Simulation summary

GaBAs₂ (R3m, #160); vdW-DF-C09; volume 18.4 Å³ per atom
antifluorite Li2Se (Fm-3m); HSE06@PBE; calculated smallest direct gap 4.352 eV
Hf3Nb3Al2C4 (P3m1), at 2 GPa; DFT (PBEsol); density of states within about 0.4 eV of the Fermi level 0.320 states/eV per atom
InAlO₃ (P6₃/mmc, #194), +1% biaxial strain in the (0001) plane; DFT (PBEsol); lattice constant a 3.287 Å; lattice constant c 11.79 Å; density 5.713 g/cm³; mean distance to the nearest neighbour 1.941 Å; shortest distance from O to its first shell of neighbours 1.876 Å; longest distance from O to its first shell of neighbours 1.898 Å
In₄GeO₈ (C2/m, #12); DFT (PBE) (remark: doubtful); hole mass (harmonic mean over directions) 6.223 m_e
V4CN3 (Pm-3m); DFT (PBEsol); Poisson's ratio (Hill average) 0.251; longitudinal speed of sound in a polycrystal 9.877 km/s; transverse speed of sound in a polycrystal 5.692 km/s; elastic Debye temperature 921.0 K
zinc blende aluminum phosphide; GW (G₀W₀@PBE); calculated smallest direct gap 4.213 eV; vs measured: smallest direct gap 3.63 eV (zincblende, 4 K, optical)
GeSi₃C₆ (R3m, #160); vdW-DF-cx (remark: doubtful); density of states within about 0.2 eV of the Fermi level 0.169 states/eV per atom
Cd₅Zn₂S₇ (R3m, #160); Stillinger-Weber (force field); volume 23.2 Å³ per atom
CrWN₂ (Pmm2, #25); r2SCAN meta-GGA; calculated band gap 0.00 eV
GeBi2Te4 (R-3m), -3% biaxial strain in the (0001) plane; rVV10 (remark: without LO-TO splitting); highest zone-center phonon 149 cm⁻¹; vs measured: unstrained GeBi2Te4 (R-3m): highest zone-centre phonon 152 cm⁻¹ (single crystal, 300 K, Raman scattering)
quartz (silica) (P3₁21, #152), +2% biaxial strain in the (0001) plane, other dimensions held; HSE06@PBE; calculated band gap 7.39 eV; vs measured: unstrained SiO2 (quartz, P3121): band gap 9.0 eV (approximate)
PbSrHf2O6 (Amm2); DFT (PBEsol); calculated band gap 3.60 eV
TiHfGe2 (Cmmm), at 5 GPa; r2SCAN meta-GGA; density of states within about 0.2 eV of the Fermi level 0.382 states/eV per atom
Ni₄Cd₃Ge₃ (P2/m, #10); r2SCAN meta-GGA (remark: doubtful: it includes the strain energy of another functional's geometry); formation energy -0.11 eV per atom
defect chalcopyrite HgGa2Te4 (I-4); PBE+D3(BJ); formation energy -0.27 eV per atom
CrOF, sheet; MACE-MPA-0 (machine-learned potential); lowest optical phonon at the zone centre (negative if imaginary) 132.8 cm⁻¹
NbSi₃C₂Ge₂ (Cmm2, #35); r2SCAN meta-GGA; formation energy 0.27 eV per atom
FePS₄, atomically thin sheet, on the lattice of NiPS4; DFT (PBE); work function 5.24 eV
CoAl₃ (R-3m, #166); MACE-MPA-0 (machine-learned potential); formation energy -0.17 eV per atom; vs measured: CoAl3 (phase not stated): formation enthalpy -36.4 kcal/mol, or -0.395 eV/atom (298 K)
Nb8CN7 (C2/m), -0.5% uniaxial strain along [100]; r2SCAN meta-GGA; longest distance from Nb to its first shell of neighbours 2.225 Å; mean transverse strain 0.128 %
Na2TiMoO6 (R3), -3% biaxial strain in the (0001) plane; DFT-LDA (remark: doubtful); hole mass (harmonic mean over directions) 2.178 m_e
GaAlN₂ (Pmc2₁, #26); SevenNet-l3i5 (machine-learned potential); formation energy -0.98 eV per atom
1T-zirconium diselenide (P-3m1, #164), on the lattice of SnSe2; PBE+D3(BJ); shear modulus (Hill average) 23.65 GPa; Young's modulus (Hill average) 55.93 GPa; elastic constant C11 95.90 GPa; elastic constant C12 15.25 GPa; elastic constant C13 7.01 GPa